Calculated properties

## Na2LiCe3S6 (C2/m)
AM05 results
net magnetic moment: 0.2 μB/atom

## Sr₂CaAl (P4mm, #99)
vdW-DF results
remark: doubtful
mean Fermi velocity: 3.030 10⁵ m/s

## SnIn2S2Te2 (R3m)
vdW-DF3-opt2 results
formation energy: -0.4 eV/atom

## Cd₂Hg₄STe₅ (P3m1, #156), +1.5% [11̄00] uniaxial strain, lateral dimensions fixed
Stillinger-Weber (force field) results
energy relative to the unstrained cell: 1.599 meV/atom
uniaxial stress, positive in tension: 1.054 GPa

## zinc-blende InP (F-43m), -2% biaxial strain in the (110) plane
LDA results
energy relative to the unstrained cell: 8.499 meV/atom
mean in-plane stress, positive in tension: -2.758 GPa

## VWIrNi (Pmmm, #47)
r2SCAN results
lattice constant a: 3.675 Å
lattice constant b: 3.768 Å
lattice constant c: 3.841 Å
density: 15.16 g/cm³
mean distance to the nearest neighbour: 2.632 Å

## boron sulfide (Cmc2₁, #36)
r2SCAN+D3(BJ) results
volume: 14 Å³/atom
experiment: B2S3 (P21/c): volume = 20.04 Å³/atom (diffraction)

## ScLaAl2Si2 (P-3m1)
LAK results
computed band gap: 0.0 eV

## BaNi₂Ti₂O₇ (I4/mmm, #139)
SevenNet-0 (machine-learned potential) results
remark: not the ground state
lowest optical phonon at the zone centre (negative if imaginary): -225.9 cm⁻¹

## CsKAgSb (Ama2, #40)
PET-OMAD-S (machine-learned potential) results
shear modulus (Hill average): 8.75 GPa
Young's modulus (Hill average): 22.13 GPa
highest zone-centre vibration of the computed cell: 190.4 cm⁻¹
Poisson's ratio (Hill average): 0.264
longitudinal speed of sound in a polycrystal: 2.459 km/s
transverse speed of sound in a polycrystal: 1.393 km/s

## NbW3Mo2C3 (P3m1)
r2SCAN results
lattice constant a: 3.071 Å
lattice constant c: 14.03 Å
density: 12.64 g/cm³
mean distance to the nearest neighbour: 2.124 Å

## ordered GeS₀.₅Se₀.₅ (I4₁/amd, #141)
optB88-vdW results
remark: without LO-TO splitting
highest zone-center phonon frequency: 175 cm-1

## ordered Ba₁.₅Sr₀.₅ZnBiSb (Pm, #6)
LDA results
density of states within about 0.2 eV of the Fermi level: 0.124 states/eV per atom

## Al₂NiSi (P6₃/mmc, #194)
PBEsol+DMFT results
largest lasting moment of a d shell in the paramagnet: 0.043 μB
largest instantaneous moment of a d shell: 0.989 μB
mass enhancement of the quasiparticles: 1.067

## SrNi₂Ge₂ (Fmmm, #69)
r2SCAN+rVV10 results
volume: 18 Å³/atom

## InSnSb (P3m1, #156)
PBEsol results
density of states within about 0.4 eV of the Fermi level: 0.383 states/eV per atom

## Al₄CoNi (P2/m, #10)
LAK results
density of states within about 0.4 eV of the Fermi level: 0.260 states/eV per atom

## Pt3Pd3Ag3InGa2 (Cmm2)
PET-MAD-S 1.6 (machine-learned potential) results
shear modulus (Hill average): 45.21 GPa
Young's modulus (Hill average): 122.0 GPa
highest zone-centre vibration of the computed cell: 207.0 cm⁻¹
energy of mixing from PtPdAgGa and PtPdAgIn in the P4mm structure: 19.32 meV/atom
Poisson's ratio (Hill average): 0.348
longitudinal speed of sound in a polycrystal: 3.880 km/s

## Pb₆S₅ (C2/m, #12), +2% biaxial (001) strain at constant perpendicular cell length
PET-OMAD-S (machine-learned potential) results
remark: without LO-TO splitting
highest zone-center phonon frequency: 210 cm-1

## Ba2HgO3 (R-3m)
PBEsol results
lowest optical phonon at the zone centre (negative if imaginary): 49.17 cm⁻¹

## CrCuTe₄ (P2/m, #10), +1.5% (100) biaxial strain
r2SCAN results
density of states within about 0.2 eV of the Fermi level: 0.283 states/eV per atom
spin polarisation near the Fermi level: -15.17 %
largest spin moment on one atom: 3.223 μB
energy relative to the unstrained cell: 3.147 meV/atom
mean in-plane stress, positive in tension: 1.238 GPa

## ordered Mg₀.₅Zn₀.₅S₀.₆₂₅Se₀.₃₇₅ (R3m, #160)
PBEsol results
long-wavelength refractive index (mean over directions): 2.324

## Rb₃Ag₃Sb₂ (R3̄m, #166), constrained to the Cs₃Ag₃Sb₂ lattice
DD-RSH-CAM results
computed band gap: 2.1 eV

## ZrZn2Si (P4/mmm)
r2SCAN results
phonon-limited resistivity at 300 K: 10 μΩ cm

## MgScPtAu (F4̄3m, #216)
PBEsol results
remark: without LO-TO splitting
highest zone-center phonon frequency: 272 cm-1

## GaAl4PN4 (P1)
r2SCAN results
static dielectric constant: 10

## ordered Mg₀.₂₅Cd₀.₂₅Zn₀.₅O (I4̄2m, #121)
r2SCAN results
hole mass (harmonic mean over directions): 0.744 m_e

## NiGaF₆ (R3̄, #148)
PBEsol+DMFT results
computed band gap: 4.9 eV

## Rb₂CuAgZn₂Se₄ (C2/m, #12), uniaxial strain ∥ [100]: -0.8%
r2SCAN results
lattice constant a: 13.84 Å
lattice constant b: 6.065 Å
lattice constant c: 6.388 Å
density: 4.886 g/cm³
mean distance to the nearest neighbour: 2.633 Å
shortest distance from Rb to its first shell of neighbours: 3.545 Å

## MgPdF6 (Fm-3m)
PBEsol results
volume: 15 Å³/atom
experiment: MgPdF6 (R-3): volume = 12.06 Å³/atom (diffraction)

## HfTa₂O₇ (Pa3̄, #205)
HSE06 results
computed band gap: 5.8 eV

## Mg₅ZnO₆ (R32, #155), +0.5% (0001) biaxial strain
r2SCAN results
volume: 11 Å³/atom